Experimentally, PdSn4 (Ccce) has a formation enthalpy of -135 kJ/mol. When PdSn4 (No. 68) is calculated with vdW-DF, the E_f is -0.12 eV/atom. We ran DFT-PBE on ordered W0.5Mo0.5Ni3 (No. 187) and found that its atomic volume is 12.0 Å³ per atom. When TaTi3N4 (No. 164) is calculated with DFT-PBE, the electronic DOS in a window of about ±0.2 eV centered on the Fermi energy is 0.628 states/eV per atom. Measurements on Pb0.5Sr0.5TiO3 (alloy) find an optical gap of 3.55 eV (film). We ran DFT-PBEsol on SrPbTi2O6 (No. 121) (external pressure of 8 GPa) and found that its theoretical electronic band gap is 1.78 eV. When TiSn3O6 (No. 123) is calculated with DFT (r2SCAN) (remark: doubtful: it includes the strain energy of another functional's geometry), the E_f is -1.89 eV/atom. When Sn2GeSeTe2 (No. 164) (under biaxial strain of -0.8% in the (0001) plane) is calculated with BLYP, the mean in-plane stress σ_∥ (positive = tensile) is -0.565 GPa. Measurements on unstrained PtS (P42/mmc) find a band gap of 1.4 eV (powder, diffuse reflectance). We ran GFN1-xTB (tight binding) on platinum monosulfide (No. 131) (under biaxial strain of +0.75% in the (001) plane) (remark: doubtful: it relaxed to a cell whose proportions differ from the given one's by over 8%) and found that its theoretical electronic band gap is 0.00 eV. When ScYN2 (No. 123) is calculated with DFT (r2SCAN), the B_0 is 186 GPa. We ran DFT-PBEsol on NbZrCN (No. 123) (external pressure of 16 GPa) and found that its total density of states (TDOS) at E_F is 0.329 states/eV per atom and its average v_F is 8.287 10⁵ m/s. When CdMnTe2 (R3m) is calculated with DFT (LDA) (remark: not the ground state), the atomic volume is 31.4 Å³ per atom. We ran DFT (LDA) on K2TaNbO6 (R3m) and found that its average electron effective mass is 0.40 mₑ. When NbRuB (No. 189) (ε_[11-20] = +3%, uniaxial) is calculated with DFT-PBE, the average transverse strain is -0.929 %. We ran GFN1-xTB (tight binding) on HfSi5N8 (No. 216) and found that its atomic volume is 9.7 Å³ per atom. We ran PET-MAD-S 1.6 (machine-learned potential) on B2 MgPd (+3% [001] uniaxial strain, lateral dimensions fixed) and found that its elastic strain energy is 4.250 meV/atom and its uniaxial stress (+ tensile, − compressive) is 2.836 GPa. When ordered WVSe1.5Te2.5 (No. 156) is calculated with BLYP, the net magnetic moment μ is 0.14 μB/atom. When Ba3Ti2SnO9 (Cmmm) (+2% biaxial strain in the (001) plane, other dimensions held) is calculated with MACE-MPA-0 (machine-learned potential), the elastic strain energy is 11.35 meV/atom and the mean in-plane stress σ_∥ (positive = tensile) is 6.327 GPa. When 1T-platinum diselenide (under biaxial strain of -3% in the (0001) plane) is calculated with PBE+D3(BJ), the wavenumber of the lowest-lying optical phonon at the Brillouin zone centre (negative if imaginary) is 165.4 cm-1. We ran DFT-PBEsol on m-hafnia (ε_[001] = -3%, uniaxial) (remark: doubtful) and found that its direction-averaged hole mass m_h (harmonic mean) is 1.786 mₑ. We ran DFT-PBE on Zr2VN3 (No. 71) and found that its electronic DOS in a window of about ±0.2 eV centered on the Fermi energy is 0.449 states/eV per atom, its spin polarization near E_F is 27.44 % and its maximum atom-resolved spin moment is 1.476 Bohr magnetons. We ran DFT-PBE on MgZn6O7 (No. 12) (using the CdZn6O7 cell parameters) (remark: doubtful) and found that its direction-averaged hole mass m_h (harmonic mean) is 0.899 mₑ. When Ga2AlPAs2 (No. 44) (ε_[001] = +1.2%, uniaxial) is calculated with DFT-PBE, the largest P–ligand distance in the first coordination shell is 2.408 Å and the average transverse strain is -0.358 %. When yttrium orthoaluminate (No. 74) (+1.5% [001] uniaxial strain, lateral dimensions fixed) is calculated with DFT-PBEsol, the mean NN distance is 1.969 Å, the shortest Y nearest-neighbour distance is 2.240 Å and the largest Y–ligand distance in the first coordination shell is 2.333 Å. When Sn2NO (R-3m) is calculated with DFT-PBEsol, the crystallographic density D_x is 7.382 g/cm3, the mean NN distance is 2.456 Å, the cell parameter a is 3.473 Å, the c-axis length is 17.28 Å and the average Sn-site bond length (6 nearest neighbors) is 2.469 Å. When InGa3Al2N6 (Pm) (-1% uniaxial strain along [010]) is calculated with DFT-PBEsol, the elastic strain energy is 0.986 meV/atom and the uniaxial stress (+ tensile, − compressive) is -2.627 GPa.